tetragonal NbRb3O4 (I-42m), +1.5% equibiaxial strain in (100)
functional: PBEsol
volume per atom: 24.1 A^3/atom

H4CdO2F2 (C2/m)
functional: vdW-DF
volume per atom: 10.6 A^3/atom

tetragonal Ti2Ge (I4/mcm)
functional: PBEsol
volume per atom: 15.8 A^3/atom

scheelite HfGeO4, -1.2% equibiaxial strain in (110)
functional: PBEsol
volume per atom: 10.1 A^3/atom
experimental value: unstrained HfGeO4 (I41/a): volume = 10.34 Å³/atom (diffraction)

Pd4Ni4Si3Ge (I4mm)
functional: PET-OMat-S (machine-learned potential)
volume per atom: 13.1 A^3/atom

monoclinic C3H8ClNO4 (P2_1/c), P = 1 GPa
functional: r²SCAN+D3(BJ)-ATM
volume per atom: 8.5 A^3/atom
experimental value: C3H8ClNO4 (P21/c) at ambient pressure: volume = 9.71 Å³/atom (293 K, diffraction)

Nb2Ni (Fmmm), Fmm2 order
functional: optPBE-vdW
volume per atom: 15.7 A^3/atom

rhombohedral VHfTi2N4 (R3m), +3% equibiaxial strain in (0001)
functional: mBEEF
volume per atom: 10.1 A^3/atom

monoclinic Rh2CoSe4 (C2/m)
functional: r2SCAN
volume per atom: 18.7 A^3/atom

orthorhombic Zn3HgBeTe5 (Imm2)
functional: PBEsol
volume per atom: 28.0 A^3/atom

rhombohedral TiMgO3 (R-3), ordered, space group R-3, 62% unlike pairs
functional: MACE-MPA-0 (machine-learned potential)
volume per atom: 10.9 A^3/atom

Sr3Bi2 (P-3m1)
functional: PBEsol
volume per atom: 39.2 A^3/atom